Computed values

formula, symmetry, system, functional, remark, static dielectric constant, experiment
Al3InP3As, "Pmm2, no. 25", "(001) biaxial strain, ε = +0.75%", r²SCAN, -, 10, -
GeO2 (germanium(IV) oxide), "Ima2, no. 46", -, r²SCAN, -, 4, "GeO2 (P42/mnm): static permittivity = 14.5 (single crystal, in the basal plane, infrared reflectance)"
Ac2SeSBr2, P-4m2, +1.5% biaxial strain in the (001) plane, r²SCAN, -, 14, -
Lu3Se2SF3, "R32, no. 155", -, r²SCAN, -, 20, -
TiPbSc2O6, "R3, no. 146", "(0001) biaxial strain, ε = +2.4%", r²SCAN, -, 36, -
SnLa2Se4, "C2/m, no. 12", -, PBEsol, doubtful, 34, -
AlBP2, "R3m, no. 160", -, PBEsol, -, 11, -
RbBrF, "I4/mmm, no. 139", -, PBEsol, -, 9, -
LiScSnPbO6, R3, -, PBEsol, -, 17, -
Cu2Hg2Sc2TeS5, P1, -, PBEsol, doubtful, 16, -
ZnSrBaO2Br2, "Cm, no. 8", -, r²SCAN, -, 11, -
AlGaZn3O6, "R3m, no. 160", -, PBEsol, -, 12, -